{"formula": "Au2AgCsSe2", "sg": "#12", "case": "neutral Au-on-Cs antisite (Au(Cs)), 36-atom cell, chemical potentials of the pure elements", "xc": "MS-PBEl", "remark": "doubtful: it includes the strain energy of another functional's geometry", "defect formation energy [eV]": 3.68}
{"formula": "AgMgP(110) surface", "sg": "#216", "case": "4.3 Å thick film", "xc": "r²SCAN", "computed smallest direct gap [eV]": 0.669}
{"formula": "NbTa3P4", "sg": "#44", "case": "neutral Nb vacancy defect (Vac(Nb)), 32 atoms per supercell", "xc": "rMS-RPBEl", "density of states within about 0.4 eV of the Fermi level [states/eV per atom]": 0.356}
{"formula": "GaCoGe(100) surface", "sg": "#129", "case": "5.9 Å thick film", "xc": "SevenNet-l3i5 (machine-learned potential)", "surface energy [J/m2]": 0.79}
{"formula": "Zn3HgSe4(11-20) surface", "sg": "#156", "case": "4.1 Å thick film", "xc": "HISS", "ionization energy [eV]": 6.79}
{"formula": "Mg3BN3(110) surface", "sg": "#123", "case": "10.9 Å thick film", "xc": "HSE12s", "computed band gap [eV]": 1.51}
{"formula": "orthorhombic ScLaO3", "sg": "#62", "xc": "HSE06+BSE", "refractive index at 589 nm with excitons": 2.170, "expt.": "ScLaO3 (Pnma): refractive index = 2.11 (film, ellipsometry at 400 nm)"}
{"formula": "8H-SiC", "sg": "#186", "case": "Mn incorporated on the Si sublattice (Mn(Si)) (site 2 of 4), x_Mn = 3.12%", "xc": "LC-ωPBE", "net spin moment of the cell [μB]": 3, "largest spin moment on one atom [μB]": 3.185}
{"formula": "In3Rh7", "sg": "#2", "xc": "SG4", "density of states within about 0.4 eV of the Fermi level [states/eV per atom]": 1.139}
{"formula": "Pt2MoSeS4Te", "sg": "#1", "xc": "r2SCAN+rVV10", "mean distance from S to its 3 nearest neighbours [Å]": 2.414}
{"formula": "SnZnGe2O6", "sg": "R3", "case": "neutral Sn vacancy, 40-atom cell, from the pure elements", "xc": "PBEsol", "remark": "doubtful: a reported test of magnetic order or of stability may not show what is said of it", "defect formation energy [eV]": -1.95}
{"formula": "TiCuGe", "sg": "#186", "case": "neutral Cu vacancy defect (Vac(Cu)), 36-atom cell, chemical potentials of the pure elements", "xc": "PET-OMAD-S (machine-learned potential)", "defect formation energy [eV]": 0.51}
{"formula": "Sc2FeAl4Ge2", "sg": "I4/mmm", "case": "(100) surface, 4.0 Å film", "xc": "EV93", "work function [eV]": 3.72}
{"formula": "PdSrAs(11-20) surface", "sg": "#194", "case": "4.2 Å thick film", "xc": "PBEsol", "mean distance to the nearest neighbour [Å]": 2.581, "distance between the film's outermost nuclei [Å]": 2.795, "shortest distance between two atoms [Å]": 2.373}
{"formula": "Sn2Hf2S7Se", "sg": "#156", "case": "In incorporated on the Sn sublattice (In(Sn)) (next to 6 S), substituted fraction x = 1/6", "xc": "r2SCAN+D3(BJ)", "substitution energy [eV]": 0.78}
{"formula": "CaSrGe4O10", "sg": "#1", "xc": "TASK", "mean electron mass [m_e]": 0.39}